Simulation summary

With LDA, we obtain for cubic TaW2Co (Fm-3m) (remark: not the ground state; doubtful: it includes the strain energy of another functional's geometry) an energy of formation of 0.24 eV/atom.
Calculations on cubic ZrCo7 (Fm-3m) with r2SCAN yield an energy of formation of 0.03 eV/atom.
Calculations on BaAsF (Cmcm) with TPSS (remark: doubtful: it includes the strain energy of another functional's geometry) yield an energy of formation of -2.40 eV/atom.
With PET-OMat-S (machine-learned potential), we obtain for hexagonal ScV2B6 (P6/mmm) (ordered P6/mmm structure with 42% unlike-atom pairs) an energy of formation of -0.78 eV/atom.
Calculations on monoclinic HfTiSi4C6 (Cm) with LDA (remark: doubtful: it includes the strain energy of another functional's geometry) yield an energy of formation of -0.08 eV/atom.
Calculations on monoclinic Sn8Ge3C5 (Pm) with r2SCAN yield an energy of formation of 0.70 eV/atom.
With MS1, we obtain for orthorhombic Nb3Ru5Co4 (Pmmm) an energy of formation of -0.15 eV/atom.
Calculations on trigonal InSb4Te7 (P-3m1) with PET-OMat-S (machine-learned potential) (remark: doubtful: it includes the strain energy of another functional's geometry) yield an energy of formation of -0.16 eV/atom.
Calculations on trigonal Ta4V5 (P-3m1) with HSE06 (remark: doubtful: it relaxed to a cell whose proportions differ from the given one's by over 8%) yield an energy of formation of 0.02 eV/atom.
Calculations on monoclinic TaPtS4 (P2/m) with PBEsol (remark: doubtful: it includes the strain energy of another functional's geometry) yield an energy of formation of -0.71 eV/atom.
With TM, we obtain for hexagonal ScAgNiGa (P-6m2) (remark: doubtful: it includes the strain energy of another functional's geometry) an energy of formation of -0.38 eV/atom.
With PBEsol, we obtain for Pb3Hg2Se2Te3 (R3m) an energy of formation of -0.26 eV/atom.
With PET-OMAD-S (machine-learned potential), we obtain for triclinic Cd2Mg4Se3S3 (P1) an energy of formation of -1.08 eV/atom.
With LDA, we obtain for trigonal In3Ga3P2As4 (P3m1) (remark: doubtful: it includes the strain energy of another functional's geometry) an energy of formation of -0.25 eV/atom.
Calculations on orthorhombic Ta2NbWSe8 (Pmm2) with HSE06 (remark: doubtful: it includes the strain energy of another functional's geometry) yield an energy of formation of -0.86 eV/atom.
With PET-OMat-S (machine-learned potential), we obtain for hexagonal ScAs (scandium monoarsenide) (P63/mmc) an energy of formation of -1.28 eV/atom. Measurements on ScAs (Fm-3m) find a formation enthalpy of -268 kJ/mol (298 K, thermochemical tables).
Calculations on trigonal CsLiAgF6 (P-31c) with WC (remark: doubtful: it includes the strain energy of another functional's geometry) yield an energy of formation of -1.79 eV/atom.
With PBEsol, we obtain for orthorhombic MgScPd2 (Cmmm) an energy of formation of -0.80 eV/atom.
With optB86b-vdW, we obtain for tetragonal TaW3Co8 (P-4m2) (remark: doubtful: it includes the strain energy of another functional's geometry) an energy of formation of -0.06 eV/atom.
Calculations on tetragonal AuCu2In2 (I4mm) with HSE06 yield an energy of formation of -0.02 eV/atom.
Calculations on monoclinic Mn3Fe2Co (Pm) with PBEsol yield an energy of formation of 0.10 eV/atom.
Calculations on Ca5In4Sn (P4/mmm) with AM05 (remark: doubtful: it includes the strain energy of another functional's geometry) yield an energy of formation of -0.50 eV/atom.
Calculations on BiNbO4 (P2/c) with TPSS (remark: doubtful: it includes the strain energy of another functional's geometry) yield an energy of formation of -2.15 eV/atom.
With N12, we obtain for rhombohedral ZnTiO3 (zinc metatitanate) (R-3) (remark: doubtful: it includes the strain energy of another functional's geometry) an energy of formation of -2.34 eV/atom.
Calculations on cubic FeIrNiGa (F-43m) with RPA@PBEsol (remark: doubtful: it includes the strain energy of another functional's geometry) yield an energy of formation of -0.30 eV/atom.
Calculations on cubic CoLi7 (Fm-3m) with r2SCAN (remark: not the ground state; doubtful) yield an energy of formation of 0.16 eV/atom.
Calculations on tetragonal Cu2RhAl3 (P4/mmm) with SCAN (remark: doubtful: it includes the strain energy of another functional's geometry) yield an energy of formation of -0.65 eV/atom.
Calculations on orthorhombic CH3BrClF (Pnma) with HSE06+D3(BJ) yield an energy of formation of -0.44 eV/atom.
Calculations on Ba4Hg2AsP3 (P1) (P1 order with 44% unlike pairs) with HSE06 yield an energy of formation of -0.96 eV/atom.
Calculations on tetragonal WAu4 (I4/m) with LDA (remark: doubtful: it includes the strain energy of another functional's geometry) yield an energy of formation of 0.38 eV/atom.
Calculations on IrCo4Al2 (R3m) with MACE-MPA-0 (machine-learned potential) yield an energy of formation of -0.10 eV/atom.
Calculations on tetragonal Ti3RuZn2 (P4/mmm) with BLYP (remark: doubtful: it includes the strain energy of another functional's geometry) yield an energy of formation of -0.34 eV/atom.